First-principles data

Within r²SCAN, Ta6Nb5Pt [Immm] is found to have a Ta 5d partial density of states at the Fermi level per eV per Ta atom of 0.72, a Nb 4d partial density of states at the Fermi level per eV per Nb atom of 0.91 and a Pt 5d partial density of states at the Fermi level per eV per Pt atom of 0.18.
Fe6GaAl5 [Cmmm] was studied in r²SCAN, where its average Bader volume per Fe atom equals 15.2 Å³, its average Bader volume per Ga atom equals 16.0 Å³ and its average Bader volume per Al atom equals 9.2 Å³.
distrontium iridium tetroxide [I4/mmm] was studied in r²SCAN, where its L* (CIELAB colour) equals 42, its colour parameter a* equals -5, its CIELAB b* equals -5 and its chroma in the CIE L*a*b* colour space equals 7.
Within r²SCAN, Fe4CoIr [C2/m] is found to have a Fe 3d partial density of states at the Fermi level per eV per Fe atom of 0.46, a Co 3d partial density of states at the Fermi level per eV per Co atom of 0.20 and an Ir 5d partial density of states at the Fermi level per eV per Ir atom of 0.28.
Within r²SCAN, Ta4Ru5Sn [P4/mmm] is found to have a total spin moment M_spin with spin–orbit coupling (SOC) of 2.35 μB per formula unit.
Ca2PtSn2 [C2/m] was studied in r²SCAN, where its Drude plasma frequency equals 3.32 eV, its Fermi velocity v_F (rms) equals 5.60 ×10⁵ m/s, its ρ_0λ product equals 27.0 ×10⁻¹⁶ Ω m², its smallest principal plasma frequency equals 2.03 eV, its largest principal plasma frequency equals 4.47 eV and its electrical resistivity times electron mean free path (ρ·λ) for transport along the best axis equals 15.4 ×10⁻¹⁶ Ω m².
Nb6Al7 [R-3m] was studied in r²SCAN, where its ρλ figure of merit along the worst transport axis equals 16.2 ×10⁻¹⁶ Ω m².
SrCaSn [F-43m] was studied in r²SCAN, where its average volume per atom equals 39 A^3/atom. Measurements on SrCaSn (Pnma) find a volume of 35.12 Å³/atom (diffraction).
SmIrIn2 [Cmcm] was studied in r²SCAN, where its elastic stiffness constant C44 equals 46.6 GPa, its elastic stiffness constant C55 equals 72.2 GPa and its elastic stiffness constant C66 equals 23.1 GPa.
Within r²SCAN+rVV10, Ca2CdSnCl8 [P2/m] is found to have a theoretical minimum direct band gap with spin-orbit coupling of 3.73 eV.
Within r²SCAN, Sc4Nb2Ga3C3 [C2/c] is found to have an average volume per atom of 16 A^3/atom.
Within r²SCAN, La2Pd4Zn3Sn [P-4m2] (remark: elastically unstable) is found to have a crystal density of 8.35 g/cm^3.
PtSO4 [I222] was studied in r²SCAN+rVV10, where its in-plane electron mass equals 1.1 m0, its m*_DOS (electrons) equals 3.1 m0, its effective density of states for electrons at T = 300 K equals 1.4e+20 cm⁻³, its energy of the next conduction band above the lowest one equals 0.87 eV, its hole effective mass m_h* equals 5.1 m0 and its hole eff. mass (in-plane) equals 3.4 m0.
LaCo2Al [R-3m] was studied in r²SCAN, where its net spin moment equals 0.0 μB/atom.
Ba2SrZn2 [P4/mbm] was studied in r²SCAN, where its average volume per atom equals 39 A^3/atom.
Within r²SCAN, GaZr5S8 [C2/m] is found to have an average volume per atom of 22 A^3/atom.
Within r²SCAN+rVV10, GdSBr [P2_1/c] is found to have a magnitude of e²qQ/h at the S site of 2.12 MHz, a highest nuclear quadrupole resonance frequency of sulfur of 1.19 MHz, a V_zz(Br) of -11.3 ×10²¹ V/m², an electric field gradient asymmetry η at the bromine nucleus of 0.83, a magnitude of e²qQ/h at the Br site of 84.6 MHz and a highest nuclear quadrupole resonance frequency of bromine of 46.9 MHz.
Within r²SCAN, Ti4PdC2 [Cmcm] is found to have an optical dielectric constant (real part, 633 nm) of 2.3 and an imaginary part of the dielectric function at 633 nm of 15.
CuIn2AsS2 [I-4m2] was studied in r²SCAN, where its magnitude of e²qQ/h at the In site equals 58.5 MHz, its highest nuclear quadrupole resonance frequency of indium equals 9.01 MHz, its V_zz(As) equals 4.63 ×10²¹ V/m², its electric field gradient asymmetry η at the arsenic nucleus equals 0.00, its magnitude of e²qQ/h at the As site equals 34.9 MHz and its highest nuclear quadrupole resonance frequency of arsenic equals 17.4 MHz.
Y3CuGa3Ge2 [P-62m] was studied in r²SCAN, where its 450 nm reflectance equals 58 %, its 550 nm reflectance equals 51 %, its 633 nm reflectance equals 53 % and its 650 nm reflectance equals 53 %.
ordered Cs0.75K0.25I [Cmmm] was studied in r²SCAN shifted to the HSE06 gap + spin-orbit coupling, where its direct absorption onset at α = 1 μm⁻¹ equals 4.63 eV, its theoretical energy difference ΔE (absorption onset minus band gap) equals 0.04 eV, its direct absorption onset at α = 10 μm⁻¹ equals 5.27 eV, its α_dir(589 nm) equals 0.00 per μm and its theoretical maximum power conversion efficiency of a 0.5 μm thick solar cell from direct absorption equals 0.0 %.
SrAg2SiSe4 [I222] was studied in r²SCAN+rVV10, where its V_zz(Ag) equals -10.9 ×10²¹ V/m², its electric field gradient asymmetry η at the silver nucleus equals 0.89, its V_zz(Sr) equals -2.82 ×10²¹ V/m², its electric field gradient asymmetry η at the strontium nucleus equals 0.05, its magnitude of e²qQ/h at the Sr site equals 20.8 MHz and its highest nuclear quadrupole resonance frequency of strontium equals 3.47 MHz.
YAg2Sn [Pmmn] was studied in r²SCAN, where its spectral width of the hyperbolic regime equals 0.00 eV and its average imaginary part of the interband relative permittivity (800–2500 nm) equals 31.
Zr5Co2Ge [I4/mcm] was studied in r²SCAN, where its magnitude of e²qQ/h at the Ge site equals 24.6 MHz and its highest nuclear quadrupole resonance frequency of germanium equals 4.10 MHz.
Sc3Cu4Sn4 [Immm] was studied in r²SCAN, where its DOS(E_F) (with SOC) equals 0.21 per eV per atom.
Within r²SCAN+rVV10 shifted to the HSE06 gap, CsLuP2Se7 [C2] is found to have a theoretical energy difference ΔE (absorption onset minus band gap) of 0.32 eV, a direct absorption onset at α = 10 μm⁻¹ of 2.87 eV, an α_dir(589 nm) of 0.00 per μm and a theoretical maximum power conversion efficiency of a 0.5 μm thick solar cell from direct absorption of 11.7 %.
Within r²SCAN+rVV10 shifted to the HSE06 gap, C16H14N8S2 [P2_1/c] is found to have a direct absorption onset at α = 1 μm⁻¹ of 4.52 eV, a theoretical energy difference ΔE (absorption onset minus band gap) of 0.06 eV, a direct absorption onset at α = 10 μm⁻¹ of 4.72 eV, an α_dir(589 nm) of 0.00 per μm and a theoretical maximum power conversion efficiency of a 0.5 μm thick solar cell from direct absorption of 0.0 %.
Within r²SCAN, Mg2AgZn6 [C2/m] is found to have a 450 nm reflectance of 78 %, a 550 nm reflectance of 71 %, a 633 nm reflectance of 70 % and a 650 nm reflectance of 71 %.
Within r²SCAN+rVV10, HgZnSeS [R3m] is found to have a CBM effective mass of 0.08 m0.
Within r²SCAN, LiBaBO3 [P21/c] is found to have a ratio of bulk modulus to shear modulus of 2.05, a longitudinal wave speed c_L of 5.18 km s⁻¹, a shear-wave speed c_s of 2.82 km s⁻¹, a Debye-averaged speed of sound of 3.14 km s⁻¹, a θ_D of 402 K and a glass limit of κ_lat of 1.1 W/(m·K).
Within r²SCAN, NiNb3S6 [P6_322] is found to have a mean net atomic charge of Ni from Bader analysis of 0.81 e, a mean net atomic charge of Nb from Bader analysis of 1.60 e and a mean net atomic charge of S from Bader analysis of -0.94 e.
BaSr3Zn [C2/m] was studied in r²SCAN, where its average volume per atom equals 50 A^3/atom.